formula & symmetry & system & theory & volume [Å^3/atom] & lab value \\
\hline
beta-cristobalite SiO₂ & I4̄2d & - & HSE06 & 15.5 & SiO2 (P3221): volume 12.55 Å³/atom (diffraction) \\
1T-HfS₂ & P3̄m1 & +1.2% uniaxial strain along [1-100] & rev-vdW-DF2 & 22.1 & - \\
Zr4GeSn3 & P-43m & - & PBEsol & 32.4 & - \\
BiIn₃Se₆ & Pm & - & r²SCAN+D3(BJ)+SOC & 27.0 & - \\
FrLuTe₂ & P6₃/mmc & - & r2SCAN & 39.2 & - \\
Pt2AgGa2 & P-3m1 & - & HSE06 & 17.2 & - \\
Ti4MoCu3 & P4/mmm & - & MACE-MPA-0 (machine-learned potential) & 14.9 & - \\
AuAs & P-3m1 & - & PBEsol & 21.1 & - \\
Ni3C & R-3c & +1% biaxial strain in the (10-10) plane & r2SCAN & 9.7 & - \\
BaMgGa & P4/nmm & - & LAK & 31.7 & - \\
YScTa & I4mm & - & MS-PBEl & 24.3 & - \\
CsZnP & P6̄m2 & - & PBEsol & 27.3 & - \\